## GeSiS2Se2 (C2, No. 5), [001] axis strained uniaxially by +1%
LDA results
remark: without LO-TO splitting
highest optical phonon frequency at Γ: 516 1/cm

## β-Si3N4, relaxed from P63
PBE results
remark: without LO-TO splitting
highest optical phonon frequency at Γ: 1029 1/cm
experiment: highest zone-centre phonon 1045 cm⁻¹ (beta, ceramic, 300 K, micro-Raman)

## Mo6NiSe8 (R-3, No. 148)
MACE-MPA-0 (machine-learned potential) results
remark: without LO-TO splitting
highest optical phonon frequency at Γ: 279 1/cm

## rutile TiO2 (P42/mnm), +2.4% biaxial strain in the (100) plane, other dimensions held
PBEsol results
remark: without LO-TO splitting
highest optical phonon frequency at Γ: 741 1/cm
experiment: unstrained TiO2 (rutile, P42/mnm): highest zone-centre phonon 826 cm⁻¹ (B2g, highest Raman-active mode)

## Sn3Si5 (P3m1, No. 156)
PBE results
remark: without LO-TO splitting
highest optical phonon frequency at Γ: 433 1/cm

## CdSiN2 (P3m1, No. 156), keeping the ZnSiN2 lattice
optB88-vdW results
remark: without LO-TO splitting
highest optical phonon frequency at Γ: 1216 1/cm

## CdGeAs4C2 (P-6m2, No. 187)
MACE-MPA-0 (machine-learned potential) results
remark: without LO-TO splitting
highest optical phonon frequency at Γ: 385 1/cm

## NaZn2Ge2 (I4/mmm, No. 139)
MACE-MPA-0 (machine-learned potential) results
remark: without LO-TO splitting
highest optical phonon frequency at Γ: 226 1/cm

## Nb2WMo3 (Cmm2, No. 35)
SevenNet-l3i5 (machine-learned potential) results
remark: without LO-TO splitting
highest optical phonon frequency at Γ: 221 1/cm

## Ca3SbN (Pm-3m), -2% uniaxial strain along [110]
PBEsol results
remark: without LO-TO splitting
highest optical phonon frequency at Γ: 336 1/cm

## HfNbVSi6 (P2)
SevenNet-l3i5 (machine-learned potential) results
remark: without LO-TO splitting
highest optical phonon frequency at Γ: 409 1/cm

## rock-salt ZrN (Fm-3m), +3% biaxial strain in the (001) plane, other dimensions held
RPBE results
remark: without LO-TO splitting
highest optical phonon frequency at Γ: 450 1/cm

## AlBN2 (R3m, No. 160), biaxial ε_∥ = -1%, (0001) plane
r²SCAN results
remark: without LO-TO splitting
highest optical phonon frequency at Γ: 1028 1/cm

## C15 CaAl2 (Fd-3m, No. 227)
PBEsol results
remark: without LO-TO splitting
highest optical phonon frequency at Γ: 360 1/cm

## PtS2 (P-3m1, No. 164)
MACE-MPA-0+D3(BJ) (machine-learned potential) results
remark: doubtful: it relaxed to a cell whose proportions differ from the given one's by over 8%; without LO-TO splitting
highest optical phonon frequency at Γ: 325 1/cm
experiment: PtS2 (P-3m1): highest zone-centre phonon 343 cm⁻¹ (film, Raman)

## 2H-CrSe2, biaxial ε_∥ = +1%, (0001) plane
rev-vdW-DF2 results
remark: without LO-TO splitting
highest optical phonon frequency at Γ: 391 1/cm